DFT results

Ag<sub>3</sub>La<sub>4</sub>Sb<sub>8</sub> [I-42m, no. 121] | r²SCAN+rVV10 | minimum Ag–Sb interatomic distance: 2.80 Å | first-neighbor distance r(Sb–Sb): 3.14 Å | minimum La–Sb interatomic distance: 3.27 Å
Sn<sub>2</sub>CaBa<sub>3</sub> [Ibam, no. 72] | r²SCAN | elastic shear modulus: 12.0 GPa | Young's modulus (Y): 29.9 GPa | Poisson's coefficient ν: 0.25 | crystal density: 4.44 g/cm3 | K: 18.0 GPa | universal elastic anisotropy (A<sub>U</sub>): 0.96
ThLi<sub>8</sub>Se<sub>6</sub> [R-3, no. 148] | r²SCAN | B/G: 1.64 | longitudinal sound velocity v<sub>L</sub>: 4.05 km/s | v<sub>t</sub>: 2.35 km/s | v<sub>m</sub>: 2.61 km/s | Debye temperature: 284 K | κ<sub>min</sub>: 0.65 W m-1 K-1
Ga<sub>4</sub>Pt<sub>7</sub>Y<sub>3</sub> [C2/m, no. 12] | r²SCAN | average Bader volume of Y: 14.3 Å3 | average Bader volume of Pt: 21.8 Å3 | average Bader volume of Ga: 13.0 Å3
GaIn<sub>2</sub>Br<sub>3</sub> [Immm, no. 71] | r²SCAN+rVV10 | hull distance: 122 meV atom⁻¹ | atomization energy per atom: 2.72 eV/atom | crystal density: 4.48 g/cm3
Ga<sub>3</sub>InAg<sub>4</sub>Ca<sub>2</sub> [P-4m2, no. 115] | r²SCAN | ε<sub>1</sub> at 633 nm: -17 | imaginary permittivity ε″ at 633 nm: 12
delafossite CuEuO<sub>2</sub> | r²SCAN+U | reflectance at a wavelength of 450 nm: 14 % | reflectance at a wavelength of 550 nm: 10 % | reflectance at a wavelength of 633 nm: 9 % | reflectance at a wavelength of 650 nm: 10 %
Pd<sub>3</sub>NiLa<sub>2</sub>Sb<sub>4</sub> [P-4m2, no. 115] | r²SCAN | main component V<sub>zz</sub> of the EFG tensor at La: 1.90 ×10²¹ V/m² | EFG asymmetry parameter η at the La site: 0.28 | La quadrupolar coupling constant C<sub>Q</sub> (absolute value): 9.45 MHz | highest-frequency La NQR line: 2.01 MHz | main component V<sub>zz</sub> of the EFG tensor at Ni: -0.43 ×10²¹ V/m² | EFG asymmetry parameter η at the Ni site: 0.00
Al<sub>12</sub>NbZr<sub>3</sub> [P4mm, no. 99] | r²SCAN | reflectance at a wavelength of 450 nm: 54 % | reflectance at a wavelength of 550 nm: 55 % | reflectance at a wavelength of 633 nm: 57 % | reflectance at a wavelength of 650 nm: 56 %
NaCs<sub>2</sub>As [P6<sub>3</sub>/mmc, no. 194] | r²SCAN+rVV10 shifted to the HSE06 gap | long-wavelength limit of the optical refractive index n<sub>∞</sub>: 2.64 | ε<sub>∞</sub>: 6.99 | optical constant n at 589 nm: 3.39 | birefringence in the long-wavelength limit: 0.078 | birefringence value (Δn) at λ = 589 nm: 0.028 | photon energy at which the direct absorption coefficient reaches 1 μm⁻¹: 1.28 eV
Pd3Ag2Zn [Cmmm] | r²SCAN | CIELAB lightness: 82 | CIELAB a* (+ red, − green): -1 | CIELAB b*: 4 | colour coordinate C* (CIELAB): 5
CdS [P4<sub>2</sub>/mnm, no. 136] | r²SCAN+rVV10 | cell volume per atom: 26.3 Å³ per atom [measured: CdS (F-43m): volume = 24.81 Å³/atom (diffraction)]
V<sub>4</sub>LiOF<sub>11</sub> [P1, no. 1] | r²SCAN+U shifted to the HSE06 gap | refractive index for 589 nm light polarised at an angle of 45° to the a-axis: 1.64 | refractive index at 589 nm nearly normal to the ab plane: 2.14 | refractive index for 589 nm light polarised at an angle of 45° to the b-axis: 2.27
Ra2PtScO6 [Fm-3m] | r²SCAN | highest-frequency O NQR line: 2.21 MHz
Co<sub>17</sub>Y<sub>2</sub>H<sub>3</sub> [R-3m, no. 166] | r²SCAN | on-site magnetic moment m_Y: -0.16 Bohr magnetons
NaPdH3 [Pm-3m] | r²SCAN | wavelength of the reflectance dip: 690 nm | dip reflectivity R<sub>dip</sub>: 54 %
Y<sub>2</sub>O<sub>2</sub>Te [P6<sub>3</sub>/mmc, no. 194] | r²SCAN | hull distance: 82 meV atom⁻¹ | atomization energy per atom: 6.41 eV/atom | crystal density: 5.89 g/cm3 | formation energy with SOC: -3.170 eV/atom
Ag<sub>2</sub>RhBa<sub>2</sub> [C2/m, no. 12] | r²SCAN | ε<sub>1</sub> at 633 nm: 2.0 | imaginary permittivity ε″ at 633 nm: 13
ErNiB4 [I4/mmm] | r²SCAN | unscreened plasma frequency: 2.82 eV | √⟨v_F²⟩: 3.33 ×10⁵ m/s | λ × ρ<sub>0</sub>: 22.4 ×10⁻¹⁶ Ω m² | smallest intraband plasma frequency: 2.79 eV | plasma frequency along the direction where it is highest: 2.88 eV | ρλ product along the best axis: 21.6 ×10⁻¹⁶ Ω m²
gamma-FeO(OH) [Cmc21] | r²SCAN+U+rVV10 | C<sub>11</sub>: 245 GPa | C<sub>12</sub>: 38.3 GPa | C<sub>13</sub>: 81.8 GPa | C<sub>22</sub>: 108 GPa | C<sub>23</sub>: 76.3 GPa | C<sub>33</sub>: 260 GPa
AgGdS<sub>2</sub> [P4<sub>1</sub>2<sub>1</sub>2, no. 92] | r²SCAN shifted to the HSE06 gap | photon energy at which the direct absorption coefficient reaches 1 μm⁻¹: 2.83 eV | calculated absorption onset relative to the band gap: 0.11 eV | photon energy at which the direct absorption coefficient reaches 10 μm⁻¹: 3.28 eV | direct absorption coefficient at 589 nm: 0.00 per μm | ideal solar conversion efficiency of a 0.5 micron thick PV cell without phonon-assisted absorption: 6.5 %
CdMgTl<sub>2</sub>Br<sub>6</sub> [R-3, no. 148] | r²SCAN+rVV10 | normalized first moment of the occupied Br 4p projected density of states about the VBM: -1.56 eV
C<sub>18</sub>H<sub>8</sub>N<sub>5</sub>S<sub>2</sub> [P2<sub>1</sub>/m, no. 11] | r²SCAN+rVV10 | cell volume per atom: 11.1 Å³ per atom
CdSrPF [P4/nmm, no. 129] | r²SCAN | electron density-of-states effective mass: 0.28 m_0 | conduction-band effective DOS at 300 K: 3.7e+18 per cm³ | energy separation to the next conduction band: 0.23 eV | hole effective mass: 0.60 m_0 | hole DOS effective mass: 3.5 m_0 | effective valence band density of states (300 K): 1.6e+20 per cm³